Relaxed structures from a DFT study of interstitial Mn in Si2CN4 (Aea2)

They can include metastable forms and reference structures, such as a clean host or a free molecule. Learned potentials proposed many of the starting structures, and made any amorphous part.

A periodic cell (C12MnN48Si24, charge +3, atomic moments summing to 3.8 μB), relaxed in r2SCAN with forces of up to 0.19 eV/Å left:
85
Lattice="10.9346 0 0 5.4673 -6.963 -7.2743 5.4673 6.963 -7.2743" pbc="T T T"
C 11.088 -0.052 -14.378
C 16.163 0.07 -14.35
N 13.604 -1.218 -12.325
C 13.559 -0.02 -11.962
C 19.167 0.085 -11.887
N 19.014 1.28 -11.881
N 19.324 -1.111 -11.844
N 13.487 1.144 -11.749
Si 7.636 -4.133 -9.766
Si 13.147 -4.132 -9.668
Si 10.387 -2.816 -9.694
Si 15.873 -2.801 -9.696
Si 11.476 2.797 -9.681
Si 16.907 2.792 -9.74
Si 8.706 4.078 -9.691
Si 14.211 4.181 -9.7
C 16.413 -0.014 -9.489
N 16.468 1.189 -9.506
N 10.665 -1.184 -9.369
N 16.352 -1.217 -9.42
C 10.884 0.003 -9.387
N 11.099 1.192 -9.346
N 17.064 -3.853 -8.968
N 11.618 -3.774 -8.952
N 8.884 -3.301 -8.955
N 14.346 -3.102 -8.959
N 7.511 3.072 -8.958
N 12.988 3.216 -8.955
N 10.247 3.814 -8.969
N 15.734 3.792 -8.96
Si 5.952 -4.149 -7.28
Si 11.488 -4.089 -7.282
Si 8.691 -2.934 -7.286
Si 14.202 -2.722 -7.281
Si 7.642 2.617 -7.299
Si 13.172 2.912 -7.275
Si 15.951 4.092 -7.294
Si 10.374 4.165 -7.31
N 5.512 -5.833 -7.052
N 5.885 5.682 -7.099
Mn 7.999 5.701 -7.086
N 10.127 5.915 -7.076
N 11.167 -5.805 -7.028
N 8.202 -1.343 -7.022
N 13.905 -1.085 -6.996
C 8.171 -0.142 -7.027
C 13.693 0.104 -6.989
N 8.14 1.067 -6.967
N 13.484 1.295 -6.918
N 8.826 3.73 -6.573
N 14.408 3.922 -6.553
N 7.502 -3.962 -6.524
N 12.974 -3.7 -6.536
N 10.207 -3.236 -6.524
N 15.704 -3.177 -6.521
N 6.155 3.052 -6.519
N 11.654 3.381 -6.535
Si 13.13 -4.074 -4.865
Si 10.386 -2.773 -4.867
Si 11.467 2.89 -4.887
Si 14.225 4.237 -4.858
Si 7.641 -4.129 -4.811
Si 4.942 -2.8 -4.843
Si 5.971 2.78 -4.812
Si 8.705 4.062 -4.847
N 10.72 -1.125 -4.694
C 10.885 0.071 -4.73
N 11.046 1.27 -4.718
N 5.401 -1.206 -4.59
C 5.493 -0.007 -4.552
N 5.584 1.192 -4.435
N 6.118 -3.83 -4.094
N 11.618 -3.726 -4.113
N 8.872 -3.164 -4.108
N 3.395 -3.077 -4.095
N 7.504 3.163 -4.081
N 12.98 3.245 -4.139
N 4.792 3.831 -4.111
N 10.229 3.853 -4.123
N 2.49 1.102 -2.406
C 2.616 -0.058 -2.203
N 8.43 -1.156 -2.117
C 8.255 0.037 -2.147
N 8.096 1.231 -2.094
N 2.704 -1.261 -1.847

A periodic cell (C12MnN48Si24, charge +1, atomic moments summing to 3.9 μB), relaxed in r2SCAN with forces of up to 0.28 eV/Å left:
85
Lattice="10.9346 0 0 5.4673 -6.963 -7.2743 5.4673 6.963 -7.2743" pbc="T T T"
C 11.426 -0.055 -14.356
C 16.271 0.066 -14.341
N 13.698 -1.183 -12.112
N 19.349 -1.118 -11.871
C 19.171 0.074 -11.918
N 18.988 1.264 -11.899
C 13.638 0.012 -11.846
N 13.557 1.194 -11.655
Si 7.649 -4.14 -9.772
Si 13.146 -4.128 -9.682
Si 10.383 -2.82 -9.704
Si 15.894 -2.826 -9.69
Si 11.458 2.813 -9.687
Si 16.915 2.804 -9.736
Si 8.709 4.12 -9.708
Si 14.208 4.176 -9.702
C 16.435 -0.023 -9.502
N 16.518 1.179 -9.529
N 10.686 -1.18 -9.418
N 16.354 -1.225 -9.426
C 10.879 0.011 -9.42
N 11.066 1.203 -9.358
N 17.085 -3.862 -8.966
N 11.623 -3.76 -8.955
N 8.881 -3.267 -8.953
N 14.355 -3.116 -8.965
N 7.511 3.108 -8.966
N 12.975 3.213 -8.962
N 10.239 3.827 -8.968
N 15.717 3.77 -8.962
Si 5.954 -4.273 -7.279
Si 11.497 -4.1 -7.281
Si 8.69 -2.917 -7.277
Si 14.236 -2.748 -7.283
Si 7.646 2.677 -7.295
Si 13.138 2.897 -7.282
Si 15.931 4.114 -7.285
Si 10.347 4.204 -7.302
N 5.43 -5.873 -7.092
Mn 7.77 5.826 -7.078
N 10.276 5.917 -7.062
N 11.24 -5.783 -7.022
N 8.237 -1.304 -7.027
N 13.96 -1.095 -7.021
C 8.191 -0.103 -7.045
C 13.695 0.084 -7.018
N 8.155 1.108 -7.003
N 13.432 1.264 -6.955
N 5.731 5.638 -7.033
N 8.807 3.78 -6.556
N 14.378 3.868 -6.555
N 7.512 -3.945 -6.528
N 12.981 -3.675 -6.535
N 10.222 -3.217 -6.533
N 15.729 -3.206 -6.538
N 6.126 3.007 -6.531
N 11.62 3.352 -6.545
Si 13.136 -4.079 -4.873
Si 4.956 -2.826 -4.871
Si 10.385 -2.772 -4.871
Si 11.454 2.896 -4.89
Si 14.217 4.219 -4.875
Si 7.662 -4.153 -4.821
Si 5.975 2.77 -4.826
Si 8.703 4.115 -4.84
N 10.744 -1.13 -4.68
C 10.906 0.067 -4.718
N 11.068 1.263 -4.712
N 5.403 -1.216 -4.639
C 5.505 -0.019 -4.562
N 5.609 1.176 -4.413
N 6.134 -3.827 -4.096
N 11.621 -3.723 -4.118
N 3.415 -3.105 -4.111
N 8.87 -3.14 -4.115
N 7.501 3.172 -4.092
N 12.962 3.267 -4.144
N 4.78 3.802 -4.115
N 10.224 3.833 -4.111
N 2.578 1.146 -2.467
C 2.679 -0.03 -2.296
C 8.25 0.034 -2.155
N 8.413 -1.161 -2.122
N 8.083 1.227 -2.129
N 2.756 -1.226 -1.991

A periodic cell (C12MnN48Si24, charge -1, atomic moments summing to 2.3 μB), relaxed in r2SCAN with forces of up to 0.27 eV/Å left:
85
Lattice="10.9346 0 0 5.4673 -6.963 -7.2743 5.4673 6.963 -7.2743" pbc="T T T"
C 11.452 -0.045 -14.335
C 16.438 -0.006 -14.308
C 13.57 0.117 -12.494
N 13.684 -1.152 -12.282
C 19.166 0.059 -11.886
N 19.044 1.261 -11.855
N 19.284 -1.144 -11.848
N 13.54 1.182 -11.806
Si 7.655 -4.236 -9.693
Si 13.14 -4.12 -9.711
Si 10.38 -2.829 -9.701
Si 15.874 -2.824 -9.706
Si 11.457 2.811 -9.702
Si 16.909 2.817 -9.709
Si 14.193 4.156 -9.7
Si 8.692 4.212 -9.64
C 16.389 -0.002 -9.48
N 16.516 1.195 -9.451
N 10.763 -1.199 -9.444
N 16.272 -1.201 -9.442
C 10.922 -0.003 -9.45
N 11.07 1.193 -9.383
N 11.619 -3.785 -8.955
N 17.06 -3.824 -8.965
N 8.869 -3.209 -8.969
N 14.346 -3.144 -8.956
N 7.503 3.122 -8.963
N 10.239 3.798 -8.966
N 12.966 3.196 -8.944
N 15.704 3.786 -8.947
Si 5.959 -4.254 -7.282
Si 11.479 -4.137 -7.274
Si 8.702 -2.88 -7.294
Si 14.219 -2.799 -7.272
Si 7.642 2.741 -7.288
Si 13.138 2.852 -7.267
Si 10.397 4.138 -7.296
Si 15.904 4.169 -7.265
N 5.465 -5.846 -7.071
N 11.218 -5.792 -7.012
N 8.371 -1.238 -7.03
N 13.925 -1.149 -7.021
C 8.232 -0.046 -7.036
C 13.709 0.037 -7.029
N 8.117 1.157 -6.976
N 13.502 1.225 -6.977
N 5.63 5.679 -7.015
N 10.739 5.77 -6.993
Mn 7.778 5.994 -7.014
N 8.845 3.786 -6.577
N 7.481 -3.816 -6.543
N 12.969 -3.714 -6.508
N 10.22 -3.226 -6.53
N 15.705 -3.217 -6.515
N 6.11 3.047 -6.545
N 11.607 3.191 -6.522
N 14.347 3.846 -6.527
Si 7.664 -4.184 -4.863
Si 10.373 -2.811 -4.862
Si 8.69 4.202 -4.887
Si 13.145 -4.078 -4.829
Si 4.939 -2.816 -4.849
Si 5.982 2.804 -4.847
Si 11.442 2.847 -4.84
Si 14.18 4.178 -4.84
N 10.764 -1.173 -4.662
N 5.386 -1.195 -4.646
C 5.513 0 -4.576
C 10.9 0.026 -4.642
N 11.022 1.226 -4.58
N 5.665 1.191 -4.449
N 6.138 -3.804 -4.099
N 11.605 -3.763 -4.105
N 3.395 -3.056 -4.071
N 8.858 -3.148 -4.109
N 7.492 3.233 -4.107
N 12.958 3.2 -4.095
N 4.766 3.787 -4.109
N 10.21 3.843 -4.126
C 8.223 0.022 -2.199
N 2.579 1.111 -2.25
N 8.076 1.218 -2.217
N 8.364 -1.175 -2.137
N 2.804 -1.228 -1.713
C 2.645 0.053 -1.564

A periodic cell (C12MnN48Si24, charge -1, atomic moments summing to 3.6 μB), relaxed in r2SCAN with forces of up to 0.40 eV/Å left:
85
Lattice="10.9346 0 0 5.4673 -6.963 -7.2743 5.4673 6.963 -7.2743" pbc="T T T"
C 11.398 0.056 -14.354
C 16.433 -0.028 -14.307
C 13.502 0.074 -12.396
N 13.7 -1.191 -12.273
C 19.172 0.069 -11.863
N 19.303 -1.132 -11.822
N 19.031 1.267 -11.83
N 13.525 1.137 -11.7
Si 7.647 -4.215 -9.72
Si 13.15 -4.123 -9.702
Si 10.385 -2.838 -9.679
Si 15.879 -2.817 -9.707
Si 11.477 2.799 -9.693
Si 16.92 2.822 -9.704
Si 14.211 4.157 -9.708
Si 8.712 4.181 -9.643
N 16.265 -1.191 -9.45
C 16.38 0.008 -9.488
N 16.499 1.206 -9.462
N 10.714 -1.202 -9.384
C 10.915 -0.012 -9.412
N 11.102 1.18 -9.364
N 17.076 -3.802 -8.956
N 7.522 3.105 -8.963
N 10.257 3.782 -8.96
N 15.726 3.809 -8.952
N 11.631 -3.787 -8.941
N 8.881 -3.267 -8.946
N 14.355 -3.143 -8.947
N 12.989 3.201 -8.947
Si 5.927 -4.241 -7.273
Si 11.495 -4.156 -7.265
Si 8.694 -2.929 -7.271
Si 14.221 -2.773 -7.267
Si 7.645 2.72 -7.285
Si 13.187 2.879 -7.268
Si 10.405 4.106 -7.286
Si 15.943 4.227 -7.275
N 16.232 -5.793 -7.086
N 11.245 -5.818 -7.019
N 8.299 -1.301 -7.013
N 13.862 -1.133 -7.032
C 8.14 -0.109 -7.049
C 13.728 0.065 -7.03
N 7.974 1.086 -7.026
N 13.598 1.264 -6.968
N 5.674 5.742 -7.043
N 10.669 5.763 -6.99
Mn 7.78 6.24 -7.008
N 7.486 -3.908 -6.539
N 12.984 -3.715 -6.507
N 10.227 -3.252 -6.524
N 15.725 -3.141 -6.514
N 6.136 3.104 -6.529
N 11.654 3.203 -6.528
N 8.907 3.653 -6.549
N 14.383 3.893 -6.534
Si 10.369 -2.822 -4.86
Si 11.464 2.846 -4.853
Si 8.704 4.166 -4.897
Si 7.66 -4.24 -4.843
Si 13.151 -4.077 -4.829
Si 4.953 -2.797 -4.835
Si 5.991 2.829 -4.84
Si 14.204 4.203 -4.846
N 10.728 -1.174 -4.672
C 10.897 0.021 -4.67
N 5.395 -1.185 -4.571
C 5.509 0.015 -4.563
N 11.054 1.218 -4.628
N 5.641 1.212 -4.491
N 6.14 -3.812 -4.093
N 11.619 -3.746 -4.1
N 8.86 -3.185 -4.11
N 3.407 -3.066 -4.073
N 7.506 3.214 -4.096
N 12.975 3.22 -4.111
N 4.778 3.812 -4.092
N 10.227 3.824 -4.122
N 2.551 1.1 -2.388
N 8.376 -1.174 -2.17
C 8.233 0.023 -2.209
N 8.076 1.217 -2.207
N 2.818 -1.235 -1.772
C 2.583 0.022 -1.749

A periodic cell (C12MnN48Si24, charge -3, atomic moments summing to 2 μB), relaxed in r2SCAN with forces of up to 0.21 eV/Å left:
85
Lattice="10.9346 0 0 5.4673 -6.963 -7.2743 5.4673 6.963 -7.2743" pbc="T T T"
C 16.438 -0.057 -14.31
C 11.418 0.087 -14.295
C 13.514 0.11 -12.563
N 13.702 -1.177 -12.254
C 19.168 0.053 -11.854
N 19.293 -1.147 -11.812
N 19.021 1.251 -11.812
N 13.562 1.135 -11.744
Si 7.667 -4.292 -9.71
Si 13.156 -4.119 -9.717
Si 10.39 -2.854 -9.681
Si 15.888 -2.833 -9.711
Si 11.478 2.801 -9.702
Si 16.921 2.827 -9.689
Si 14.213 4.149 -9.713
Si 8.696 4.259 -9.622
C 16.374 0.004 -9.488
N 16.492 1.203 -9.458
N 10.746 -1.215 -9.406
N 16.268 -1.197 -9.448
C 10.944 -0.024 -9.431
N 11.125 1.168 -9.37
N 17.082 -3.808 -8.958
N 8.886 -3.252 -8.955
N 7.525 3.103 -8.968
N 10.254 3.759 -8.965
N 11.64 -3.801 -8.935
N 14.358 -3.151 -8.942
N 12.989 3.201 -8.943
N 15.717 3.808 -8.946
Si 5.934 -4.235 -7.263
Si 11.504 -4.192 -7.26
Si 8.714 -2.925 -7.282
Si 14.221 -2.786 -7.262
Si 7.631 2.734 -7.289
Si 13.177 2.875 -7.264
Si 10.379 4.084 -7.292
Si 15.937 4.286 -7.262
C 8.162 -0.099 -7.059
N 7.855 1.066 -7.055
Mn 7.696 6.427 -7.061
N 11.295 -5.855 -7.028
N 5.289 -5.742 -6.976
N 8.466 -1.265 -7.008
N 13.78 -1.157 -7.048
C 13.685 0.046 -7.049
N 13.583 1.247 -6.994
N 10.696 5.732 -6.987
N 5.5 5.798 -6.984
N 7.484 -3.833 -6.529
N 12.993 -3.743 -6.503
N 10.236 -3.287 -6.519
N 15.735 -3.091 -6.518
N 6.129 3.129 -6.533
N 11.645 3.19 -6.533
N 8.919 3.586 -6.532
N 14.375 3.863 -6.528
Si 10.38 -2.842 -4.858
Si 5.997 2.841 -4.852
Si 11.459 2.845 -4.853
Si 8.691 4.225 -4.91
Si 7.673 -4.265 -4.85
Si 13.165 -4.083 -4.816
Si 4.951 -2.796 -4.826
Si 14.192 4.18 -4.845
N 10.752 -1.192 -4.683
C 10.907 0.007 -4.685
N 11.042 1.205 -4.664
C 5.505 0.016 -4.563
N 5.402 -1.186 -4.531
N 5.64 1.213 -4.541
N 6.146 -3.805 -4.095
N 11.626 -3.762 -4.092
N 8.868 -3.176 -4.113
N 3.411 -3.074 -4.067
N 7.507 3.21 -4.103
N 12.967 3.209 -4.103
N 4.768 3.793 -4.09
N 10.224 3.81 -4.119
N 2.596 1.06 -2.439
N 8.352 -1.179 -2.187
C 8.229 0.02 -2.217
N 8.087 1.217 -2.213
N 2.832 -1.216 -1.752
C 2.588 0.092 -1.558

A periodic cell (C12MnN48Si24, charge -2, atomic moments summing to 2.9 μB), relaxed in r2SCAN with forces of up to 0.29 eV/Å left:
85
Lattice="10.9346 0 0 5.4673 -6.963 -7.2743 5.4673 6.963 -7.2743" pbc="T T T"
C 16.451 -0.049 -14.305
C 11.338 0.091 -14.344
C 13.505 0.111 -12.546
N 13.724 -1.174 -12.353
C 19.173 0.067 -11.859
N 19.299 -1.135 -11.829
N 19.036 1.266 -11.812
N 13.547 1.119 -11.736
Si 7.665 -4.284 -9.707
Si 13.156 -4.114 -9.711
Si 10.385 -2.848 -9.674
Si 15.89 -2.823 -9.708
Si 11.473 2.8 -9.694
Si 16.928 2.83 -9.699
Si 14.209 4.151 -9.711
Si 8.707 4.248 -9.624
C 16.383 0.009 -9.486
N 16.509 1.207 -9.468
N 10.733 -1.21 -9.393
N 16.265 -1.19 -9.437
C 10.932 -0.02 -9.416
N 11.116 1.172 -9.361
N 17.082 -3.809 -8.955
N 8.881 -3.263 -8.951
N 7.524 3.124 -8.964
N 10.255 3.774 -8.963
N 11.639 -3.794 -8.939
N 14.364 -3.15 -8.942
N 12.987 3.201 -8.945
N 15.722 3.807 -8.945
Si 5.925 -4.223 -7.271
Si 11.503 -4.178 -7.263
Si 8.7 -2.939 -7.277
Si 14.221 -2.782 -7.263
Si 7.648 2.728 -7.291
Si 13.18 2.873 -7.267
Si 10.401 4.091 -7.288
Si 15.922 4.243 -7.269
N 16.175 -5.752 -7.06
C 8.137 -0.114 -7.058
N 7.897 1.067 -7.068
N 11.271 -5.838 -7.018
N 8.368 -1.296 -6.994
N 13.828 -1.146 -7.037
C 13.707 0.053 -7.041
N 13.586 1.252 -6.987
N 10.731 5.734 -6.984
N 5.552 5.786 -7.038
Mn 7.642 6.266 -7.046
N 7.479 -3.887 -6.535
N 12.991 -3.728 -6.497
N 10.229 -3.278 -6.523
N 15.733 -3.104 -6.511
N 6.142 3.143 -6.535
N 11.654 3.186 -6.524
N 8.935 3.588 -6.532
N 14.374 3.871 -6.52
Si 10.371 -2.833 -4.863
Si 8.71 4.202 -4.912
Si 7.668 -4.26 -4.846
Si 13.164 -4.07 -4.813
Si 4.959 -2.79 -4.824
Si 6 2.847 -4.849
Si 11.461 2.844 -4.846
Si 14.193 4.187 -4.832
N 10.735 -1.184 -4.681
C 10.902 0.013 -4.671
C 5.52 0.023 -4.563
N 11.046 1.21 -4.629
N 5.41 -1.178 -4.546
N 5.662 1.22 -4.527
N 6.143 -3.818 -4.094
N 11.622 -3.748 -4.097
N 8.862 -3.186 -4.111
N 3.413 -3.052 -4.065
N 7.506 3.242 -4.097
N 12.969 3.212 -4.097
N 4.776 3.803 -4.089
N 10.229 3.824 -4.119
N 2.59 1.052 -2.408
N 8.373 -1.176 -2.177
C 8.231 0.021 -2.223
N 8.077 1.216 -2.234
N 2.846 -1.218 -1.697
C 2.591 0.079 -1.559

A periodic cell (C12MnN48Si24, atomic moments summing to 1.3 μB), relaxed in r2SCAN with forces of up to 0.19 eV/Å left:
85
Lattice="10.9346 0 0 5.4673 -6.963 -7.2743 5.4673 6.963 -7.2743" pbc="T T T"
C 11.576 -0.051 -14.359
C 16.232 0.051 -14.315
C 13.524 0.051 -12.457
N 13.623 -1.214 -12.33
C 19.165 0.069 -11.874
N 19.026 1.268 -11.869
N 19.295 -1.132 -11.816
N 13.502 1.139 -11.844
Si 7.653 -4.239 -9.7
Si 13.149 -4.12 -9.687
Si 10.387 -2.823 -9.694
Si 15.876 -2.811 -9.699
Si 11.472 2.816 -9.683
Si 16.915 2.814 -9.717
Si 14.214 4.167 -9.7
Si 8.693 4.167 -9.648
C 16.377 0.005 -9.492
N 16.461 1.207 -9.484
N 10.73 -1.186 -9.417
N 16.294 -1.196 -9.441
C 10.916 0.007 -9.415
N 11.091 1.201 -9.341
N 17.06 -3.827 -8.971
N 8.882 -3.251 -8.966
N 14.345 -3.112 -8.951
N 7.519 3.072 -8.966
N 10.252 3.826 -8.963
N 11.624 -3.778 -8.945
N 12.988 3.213 -8.943
N 15.735 3.813 -8.944
Si 5.965 -4.257 -7.289
Si 11.493 -4.124 -7.27
Si 8.699 -2.91 -7.295
Si 14.225 -2.756 -7.267
Si 7.647 2.688 -7.29
Si 13.174 2.918 -7.262
Si 10.362 4.185 -7.295
Si 15.971 4.165 -7.266
N 5.545 -5.89 -7.093
N 11.227 -5.809 -7.012
N 8.325 -1.28 -7.045
N 13.925 -1.098 -7.013
C 8.216 -0.087 -7.035
C 13.716 0.093 -7.005
N 8.123 1.116 -6.959
N 5.927 5.634 -7.036
Mn 7.899 5.901 -7.027
N 10.247 5.895 -7.018
N 13.51 1.285 -6.938
N 8.835 3.742 -6.571
N 7.485 -3.852 -6.538
N 12.977 -3.692 -6.513
N 10.22 -3.237 -6.529
N 15.708 -3.229 -6.515
N 6.127 3.022 -6.532
N 11.652 3.354 -6.522
N 14.401 3.922 -6.533
Si 7.665 -4.198 -4.857
Si 10.374 -2.798 -4.866
Si 11.463 2.882 -4.864
Si 8.691 4.14 -4.876
Si 13.144 -4.069 -4.838
Si 4.953 -2.826 -4.845
Si 5.982 2.783 -4.829
Si 14.205 4.202 -4.831
N 10.721 -1.147 -4.672
C 10.888 0.05 -4.709
N 11.039 1.249 -4.715
N 5.402 -1.209 -4.636
C 5.507 -0.012 -4.566
N 5.627 1.183 -4.433
N 6.145 -3.824 -4.091
N 11.616 -3.734 -4.104
N 8.872 -3.184 -4.101
N 3.403 -3.063 -4.075
N 7.5 3.19 -4.092
N 12.981 3.196 -4.102
N 4.788 3.805 -4.106
N 10.22 3.847 -4.122
N 8.388 -1.164 -2.157
C 8.244 0.034 -2.182
N 2.515 1.089 -2.203
N 8.094 1.23 -2.15
N 2.718 -1.278 -1.713
C 2.579 -0.003 -1.606

A periodic cell (C12MnN48Si24, atomic moments summing to 4.4 μB), relaxed in r2SCAN with forces of up to 0.18 eV/Å left:
85
Lattice="10.9346 0 0 5.4673 -6.963 -7.2743 5.4673 6.963 -7.2743" pbc="T T T"
C 11.52 0.057 -14.356
C 16.334 0.023 -14.342
N 13.787 -1.184 -12.055
C 19.163 0.067 -11.89
N 18.952 1.252 -11.854
N 19.356 -1.122 -11.841
C 13.661 0.009 -11.83
N 13.544 1.186 -11.597
Si 7.637 -4.154 -9.768
Si 13.14 -4.126 -9.694
Si 10.371 -2.84 -9.694
Si 15.889 -2.834 -9.695
Si 11.472 2.794 -9.689
Si 16.903 2.821 -9.72
Si 8.715 4.111 -9.709
Si 14.207 4.174 -9.704
N 16.315 -1.214 -9.459
C 16.406 -0.01 -9.506
N 16.493 1.192 -9.505
N 10.67 -1.2 -9.395
C 10.897 -0.015 -9.416
N 11.122 1.17 -9.369
N 17.079 -3.854 -8.961
N 11.618 -3.777 -8.951
N 14.35 -3.127 -8.961
N 7.507 3.122 -8.969
N 12.981 3.208 -8.957
N 10.235 3.773 -8.965
N 15.718 3.805 -8.962
N 8.87 -3.283 -8.945
Si 5.912 -4.304 -7.266
Si 11.488 -4.125 -7.277
Si 8.67 -2.933 -7.268
Si 14.225 -2.758 -7.278
Si 7.622 2.711 -7.293
Si 13.169 2.9 -7.276
Si 10.36 4.152 -7.301
Si 15.95 4.242 -7.285
N 16.221 -5.853 -7.064
C 8.151 -0.108 -7.058
N 8.055 1.098 -7.055
N 5.754 5.715 -7.055
N 10.41 5.852 -7.06
Mn 7.864 6.141 -7.088
N 11.248 -5.804 -7.022
N 8.249 -1.309 -7.006
N 13.885 -1.113 -7.03
C 13.698 0.079 -7.025
N 13.51 1.272 -6.959
N 8.837 3.74 -6.552
N 14.381 3.893 -6.554
N 7.491 -3.952 -6.519
N 12.975 -3.696 -6.53
N 10.211 -3.24 -6.531
N 15.731 -3.154 -6.541
N 6.113 3.064 -6.54
N 11.63 3.291 -6.548
Si 13.126 -4.094 -4.864
Si 4.947 -2.82 -4.866
Si 10.37 -2.795 -4.87
Si 5.972 2.798 -4.851
Si 11.464 2.873 -4.886
Si 8.709 4.11 -4.857
Si 14.217 4.218 -4.876
Si 7.648 -4.18 -4.819
N 10.72 -1.149 -4.69
C 10.909 0.043 -4.713
N 11.097 1.235 -4.696
N 5.365 -1.212 -4.552
C 5.495 -0.014 -4.561
N 5.63 1.183 -4.491
N 6.124 -3.827 -4.094
N 11.61 -3.731 -4.113
N 8.859 -3.155 -4.116
N 3.41 -3.127 -4.113
N 7.491 3.192 -4.097
N 12.959 3.275 -4.139
N 4.77 3.79 -4.102
N 10.223 3.797 -4.112
N 2.573 1.138 -2.545
C 2.707 -0.03 -2.32
C 8.232 0.031 -2.189
N 8.074 1.225 -2.187
N 8.372 -1.166 -2.148
N 2.84 -1.221 -2.035

A periodic cell (C12MnN48Si24, charge +2, atomic moments summing to 4.6 μB), relaxed in r2SCAN with forces of up to 0.18 eV/Å left:
85
Lattice="10.9346 0 0 5.4673 -6.963 -7.2743 5.4673 6.963 -7.2743" pbc="T T T"
C 10.952 -0.027 -14.363
C 16.278 0.04 -14.34
N 13.662 -1.208 -12.185
N 19.325 -1.118 -11.851
C 13.602 -0.014 -11.88
C 19.163 0.077 -11.893
N 19.009 1.272 -11.881
N 13.507 1.161 -11.683
Si 7.648 -4.142 -9.765
Si 13.145 -4.132 -9.674
Si 10.385 -2.819 -9.691
Si 15.881 -2.813 -9.695
Si 11.466 2.801 -9.686
Si 16.911 2.799 -9.735
Si 8.713 4.105 -9.705
Si 14.204 4.174 -9.709
C 16.42 -0.017 -9.493
N 16.492 1.186 -9.503
N 10.671 -1.186 -9.369
N 16.346 -1.219 -9.431
C 10.888 0 -9.394
N 11.1 1.189 -9.356
N 11.619 -3.776 -8.952
N 17.078 -3.847 -8.963
N 14.35 -3.112 -8.961
N 7.51 3.102 -8.961
N 12.979 3.215 -8.959
N 10.242 3.807 -8.968
N 15.721 3.784 -8.963
N 8.883 -3.285 -8.945
Si 5.945 -4.156 -7.277
Si 11.498 -4.121 -7.279
Si 8.695 -2.933 -7.273
Si 14.209 -2.729 -7.284
Si 7.646 2.655 -7.298
Si 13.152 2.899 -7.28
Si 15.908 4.107 -7.294
Si 10.378 4.174 -7.305
N 5.683 5.71 -7.073
Mn 7.89 5.694 -7.086
N 10.285 5.887 -7.059
N 5.433 -5.798 -7.048
N 11.24 -5.808 -7.022
N 8.22 -1.331 -7.006
N 13.898 -1.093 -7.017
C 8.153 -0.131 -7.028
C 13.692 0.096 -7.008
N 8.084 1.078 -6.987
N 13.49 1.285 -6.936
N 8.833 3.742 -6.558
N 7.5 -3.967 -6.528
N 12.984 -3.695 -6.533
N 10.218 -3.246 -6.529
N 15.717 -3.147 -6.525
N 6.153 3.096 -6.525
N 11.638 3.332 -6.537
N 14.378 3.895 -6.547
Si 13.134 -4.078 -4.867
Si 10.383 -2.787 -4.873
Si 11.465 2.875 -4.883
Si 14.215 4.226 -4.857
Si 7.651 -4.16 -4.813
Si 4.949 -2.798 -4.844
Si 5.973 2.799 -4.823
Si 8.711 4.086 -4.836
N 10.723 -1.141 -4.687
C 10.899 0.053 -4.717
N 11.07 1.249 -4.7
N 5.398 -1.201 -4.566
C 5.486 0.001 -4.564
N 5.572 1.202 -4.487
N 6.125 -3.829 -4.098
N 11.619 -3.729 -4.113
N 8.87 -3.165 -4.114
N 3.406 -3.094 -4.107
N 7.504 3.161 -4.086
N 12.971 3.252 -4.136
N 4.787 3.831 -4.108
N 10.232 3.827 -4.112
N 2.522 1.127 -2.428
C 2.652 -0.044 -2.263
C 8.252 0.034 -2.164
N 8.419 -1.16 -2.138
N 8.101 1.229 -2.114
N 2.741 -1.243 -1.951

A periodic cell (C12MnN48Si24, charge +1, atomic moments summing to 3.9 μB), relaxed in r2SCAN with forces of up to 0.22 eV/Å left:
85
Lattice="10.9346 0 0 5.4673 -6.963 -7.2743 5.4673 6.963 -7.2743" pbc="T T T"
C 16.383 0.023 -14.341
C 10.956 0.011 -14.223
C 19.067 -0.081 -11.866
C 13.703 0.114 -11.871
N 18.91 1.114 -11.894
N 19.213 -1.277 -11.772
N 13.832 -1.088 -11.83
N 13.573 1.309 -11.848
Si 7.641 -4.225 -9.696
Si 13.155 -4.07 -9.679
Si 10.38 -2.828 -9.713
Si 15.89 -2.799 -9.674
Si 11.487 2.837 -9.702
Si 16.901 2.798 -9.666
Si 8.705 4.07 -9.684
Si 14.21 4.26 -9.674
N 10.708 -1.187 -9.511
C 10.933 0.001 -9.53
N 11.153 1.187 -9.498
N 16.352 -1.205 -9.389
C 16.385 0 -9.421
N 16.421 1.205 -9.382
N 11.629 -3.755 -8.953
N 8.877 -3.244 -8.968
N 12.995 3.232 -8.963
N 17.068 -3.832 -8.94
N 14.354 -3.099 -8.932
N 7.524 3.048 -8.921
N 10.234 3.762 -8.946
N 15.736 3.846 -8.941
Si 11.46 -4.131 -7.278
Si 8.738 -2.822 -7.316
Si 13.127 2.838 -7.295
Si 10.403 4.172 -7.286
Si 15.86 4.178 -7.257
Si 5.988 -4.135 -7.247
Si 14.18 -2.789 -7.245
N 8.397 -1.133 -7.221
Si 7.672 2.819 -7.228
N 11.033 -5.74 -7.045
C 8.254 0.03 -7
C 13.621 0.009 -7.019
N 13.465 1.203 -7.034
N 10.784 5.79 -7.028
N 5.662 -5.758 -6.92
N 13.763 -1.186 -6.932
N 5.332 5.778 -6.901
N 8.137 1.216 -6.656
N 12.976 -3.805 -6.519
N 7.502 -3.694 -6.515
N 15.703 -3.151 -6.512
N 10.244 -3.14 -6.53
N 6.136 3.161 -6.523
N 11.609 3.192 -6.528
N 8.873 3.849 -6.527
N 14.346 3.776 -6.517
Si 11.415 2.829 -4.863
Si 8.749 4.275 -4.859
Si 13.113 -4.211 -4.847
Si 7.689 -4.037 -4.837
Si 4.889 -2.815 -4.832
Si 10.44 -2.815 -4.847
Si 5.999 2.828 -4.85
Si 14.158 4.087 -4.84
C 10.916 0.01 -4.669
N 10.968 -1.186 -4.644
N 5.114 -1.135 -4.566
C 5.495 0.001 -4.584
N 10.743 1.232 -4.642
N 5.961 1.134 -4.548
Mn 8.422 1.113 -4.415
N 11.607 -3.819 -4.079
N 6.17 -3.693 -4.09
N 3.404 -3.26 -4.083
N 8.899 -3.034 -4.106
N 12.951 3.06 -4.114
N 7.535 3.254 -4.122
N 4.747 3.708 -4.099
N 10.243 3.841 -4.091
C 8.322 0.022 -2.586
N 8.177 1.278 -2.354
C 2.665 -0.087 -2.167
N 2.778 -1.287 -2.138
N 2.54 1.115 -2.142
N 8.387 -1.097 -2.019
